compound  symmetry  case  functional  remark  result  experimental value
ScYO3  P63/mmc  -  DFT-PBEsol  -  D_calc 4.384 g/cc; mean nearest-neighbour distance 2.167 Å; length of lattice vector a 3.566 Å; lattice parameter c 12.51 Å; avg. NN distance at the Y site (5 neighbors) 2.131 Å  ScYO3 (perovskite, Pnma): density = 4.931 g/cm³ (from unit-cell volume)
orthorhombic In1 Li3 O2  Cmme  -  DFT-PBEsol  -  average volume per atom 13.8 Å3/atom  -
ThAu2  P6/mmm  at 3 GPa  DFT-PBEsol  -  average volume per atom 21.4 Å3/atom  ThAu2 (P6/mmm) at ambient pressure: volume = 22.25 Å³/atom (diffraction)
tetragonal ordered HgSe0.8Te0.2  I-4m2  -2% uniaxial strain along [001]  DFT (LDA)  -  average volume per atom 29.2 Å3/atom  -
hexagonal As2 B3 Ga3 N4  P-6m2  on the lattice of Ga3B3N4P2  DFT (LDA)  doubtful: so small a gap may close between the k-points  calculated band gap E_g 0.02 eV  -
tetragonal Ce3 O8 Zr1  P4/mmm  -  MACE-MPA-0+D3(BJ) (machine-learned potential)  without LO-TO splitting  ω_max(Γ) 602 cm-1  -
trigonal Cd1 In5 Li6  P3m1  -  PBE+D3(BJ)  doubtful: it includes the strain energy of another functional's geometry  formation energy from the elements -0.33 eV/atom  -
monoclinic ordered In0.5Ga0.5P0.25Sb0.25As0.5  C2  +1.5% uniaxial strain along [010]  SevenNet-0+D3(BJ) (machine-learned potential)  -  total energy per atom referenced to zero strain 0.811 meV/atom; uniaxial stress (tension positive) 0.679 GPa  -
monoclinic Co4 Ni1 Pt1 Ru2  P2/m  +3% biaxial strain in the (010) plane  DFT (LDA)  -  mean density of states in a window of roughly ±0.2 eV centred on E_F 1.594 states/eV per atom; degree of spin polarisation around E_F -23.70 %; largest atomic spin magnetic moment 1.689 μ_B  -
hexagonal Fe1 Pt1 Sb1  P-62m  at 6 GPa  DFT-PBEsol  -  magnetic moment per atom 0.79 μ_B/atom  -
Al2AsSb  R3m  +1% uniaxial strain along [11-20]  DFT-r2SCAN  -  ⟨ε_⊥⟩ -0.239 %  -
tetragonal Li2 O4 Zn1  I4_1/amd  -  DFT-PBEsol  -  mean density of states in a window of roughly ±0.4 eV centred on E_F 1.195 states/eV per atom  -
K4HgP2  R-3m  -  PET-OMat-S (machine-learned potential)  -  average volume per atom 36.6 Å3/atom  volume = 35.78 Å³/atom (diffraction)
TiTaWN3  Pm  -  DFT-r2SCAN  -  formation energy from the elements -1.24 eV/atom  -
cubic Mo1 Ta2 Zn1  Fm-3m  -  DFT-PBE  doubtful  density of states at the Fermi level 0.164 states/eV per atom; mean Fermi speed 2.481 10⁵ m/s  -
trigonal Co2 Pt1 Si6  P-3m1  -  MACE-MPA-0 (machine-learned potential)  without LO-TO splitting  ω_max(Γ) 382 cm-1  -